We ran DFT-PBE on orthorhombic B$_2$Co$_5$Nb$_2$Sc [Cmmm, no. 65] and found that its heat of formation is -0.4 eV/atom.
We ran DFT-PBE on LaGaSc2O6 [R3] (remark: doubtful) and found that its conduction-band effective mass is 3.55 m0.
We ran PBE0@PBE on monoclinic AlO$_3$Y [C2/m, no. 12] and found that its calculated E$_g$ (direct) is 6.528 eV.
We ran PET-OMat-S (machine-learned potential) on beta-FeP$_4$ [C2/c, no. 15] (-1.5% biaxial strain in the (001) plane) and found that its volume per atom is 14 A^3/atom. Experimentally, unstrained FeP4 (C2/c) has a volume of 14.55 Å³/atom (diffraction).
We ran r2SCAN0 on monoclinic InO$_6$Sc$_3$ [Cm, no. 8] and found that its calculated E$_g$ (direct) is 6.346 eV.
We ran Stillinger-Weber (force field) on Hg4SSeTe2 [Pm] and found that its bulk modulus B$_0$ is 49 GPa.
We ran GFN1-xTB (tight binding) on rhombohedral CoNi$_3$Si$_8$ [R$\bar{3}$m, no. 166] and found that its volume per atom is 15 A^3/atom.
When orthorhombic HfSi$_4$Ta$_3$ [Pmmm, no. 47] (at 10 GPa) is calculated with DFT-PBEsol, the DOS within ~0.2 eV of E$_F$ is 0.396 states/eV per atom.
When rhombohedral Pb$_4$S$_3$Se [R$\bar{3}$m, no. 166] (+4.5% shear strain between [1-100] and [0001]) is calculated with DFT-PBE, the calculated E$_g$ (direct) is 0.444 eV.
When hexagonal Al$_2$Ni$_7$Pb$_2$ [P$\bar{6}$m2, no. 187] is calculated with DFT (r2SCAN), the DOS within ~0.4 eV of E$_F$ is 0.564 states/eV per atom.
When rhombohedral Al$_3$GaO$_8$Zn$_2$ [R$\bar{3}$m, no. 166] (on the lattice of Zn2InAl3O8) is calculated with mBJ, the calculated E$_{gap}$ is 5.0 eV.
We ran SCAN on trigonal InLi$_2$O$_4$Rh [P$\bar{3}$m1, no. 164] and found that its volume per atom is 13 A^3/atom.
We ran hybrid DFT (HSE06) on a freestanding sheet of Hf$_2$S$_3$Se$_3$Ti (on the lattice of Hf2ZrS3Se3) and found that its electron affinity χ is 5.0 eV.
We ran DFT-PBE on tetragonal HfSe$_4$Zr [I$\bar{4}$m2, no. 119] and found that its volume per atom is 27 A^3/atom.
When δ-H$_2$Zr [Fm$\bar{3}$m, no. 225] is calculated with DFT-PBE, the volume per atom is 9 A^3/atom. Measurements on H2Zr (I4/mmm) find a volume of 9.13 Å³/atom (diffraction).
When orthorhombic MoO$_8$TaV$_2$ [Cmmm, no. 65] is calculated with DFT-PBE, the mass density is 6.386 g/cm^3, the mean NN distance is 1.982 Å, the a is 6.606 Å, the b-axis length is 6.721 Å, the c is 5.935 Å and the avg. NN distance at the Ta site (6 neighbors) is 2.013 Å.